| formula | space group | case | functional | remark | average volume per atom [Å3/atom] | measured |
|---|---|---|---|---|---|---|
| N | P42/mnm, #136 | at p = 1 GPa | r2SCAN+D3(BJ) | doubtful: two programs disagree under rVV10 | 18 | - |
| Mo2O3 | R-3c, #167 | +0.5% [11-20] uniaxial strain | r²SCAN | - | 10 | - |
| AgGaGeSe4 | I-4, #82 | +1.2% [100] uniaxial strain | GGA-PBEsol | - | 24 | - |
| 1T-SnSe2 | P-3m1, #164 | - | DFT-LDA | - | 25 | volume = 25.74 Å³/atom (diffraction) |
| Al5N2P3 | R3m, #160 | - | PET-MAD-S 1.6 (machine-learned potential) | - | 16 | - |
| Ba2CaAl | P4mm, #99 | - | r²SCAN | - | 44 | - |
| In6N2P2SbAs | P1, #1 | - | MACE-MPA-0 (machine-learned potential) | - | 24 | - |
| HfSb2 | P4/nmm, #129 | - | r²SCAN | - | 24 | HfSb2 (Pnnm): volume = 24.00 Å³/atom (diffraction) |
| In5AlAs3Bi3 | P3m1 | -3% uniaxial strain along [11-20] | GGA-PBEsol | - | 32 | - |
| MgSe | P42/mnm, #136 | biaxially strained by +1.6% in the (100) plane | GGA-PBEsol | - | 27 | - |
| LaGaAl | P63/mmc, #194 | - | GGA-PBEsol | - | 24 | - |
| AuAsTe4 | C2/m, #12 | -0.75% [100] uniaxial strain | HSE | - | 26 | - |